Pb4CdSe5 (I4/mmm, no. 139) by GFN1-xTB (tight binding) => cell volume per atom 25.9 Å^3/atom
Pd2NiSi2 (P3m1) by DFT (LDA) => DOS near EF (about ±0.2 eV) 0.674 states/eV per atom
FeRh4ZnIn2 (P4/mmm, no. 123) by HSE12 => total magnetic moment per atom 0.59 μ_B/atom
BSe (F-43m, no. 216) by RPA@r2SCAN => E − E(R-3m) 1200 meV per atom
33R-SiC (R3m), at 12 GPa by PET-OMAD-S (machine-learned potential) => cell volume per atom 9.8 Å^3/atom; vs measured: SiC (P3m1) at ambient pressure: volume = 10.35 Å³/atom (diffraction)
NbRh2 (I4/mmm, no. 139) by AM05 => theoretical band-gap energy 0.00 eV
HfO3 (Cmcm, no. 63) by r2SCAN+D3(BJ) => median of the energy distribution of optical transitions 10.08 eV
Nb3GaN (Cmcm), +1.6% biaxial strain in the (001) plane by r2SCAN+SOC => theoretical band-gap energy 0.00 eV
C30H36Br2N2O4 (P-1, no. 2), at 1.5 GPa by r2SCAN+D3(BJ) (remark: doubtful: two programs disagree under rVV10) => directionally averaged hole effective mass (harmonic mean) 2.193 mₑ
Cr4Ga (I4/m, no. 87) by DFT-PBEsol => ΔEf -0.02 eV atom⁻¹
Pd2Sn3 (P63/mmc) by r2SCAN+D3(BJ) => ΔEf -0.42 eV atom⁻¹
MnCoNi2 (Pmmm, no. 47), +1.5% biaxial strain in the (001) plane by DFT (LDA) => total magnetic moment per atom 0.00 μ_B/atom
VFeGaC (P-3m1, no. 164) by DFT-PBEsol => VRH shear modulus G 105.1 GPa, polycrystalline Young's modulus (Hill) 267.7 GPa, elastic stiffness constant C11 321.4 GPa, elastic stiffness constant C12 123.1 GPa, elastic stiffness constant C13 140.6 GPa, elastic stiffness constant C33 322.4 GPa
Bi2OS2 (P4/nmm, no. 129) by DFT (LDA) => directionally averaged hole effective mass (harmonic mean) 0.182 mₑ
Ti5Ir (P4/mmm, no. 123) by DFT (r2SCAN) => ΔEf -0.34 eV atom⁻¹
Zr3TiSe4 (Fdd2, no. 43), -0.8% biaxial strain in the (100) plane by DFT (r2SCAN) => longest Se–neighbour distance in the first coordination sphere 2.770 angstrom, εzz (z normal to the (100) plane) 0.937 %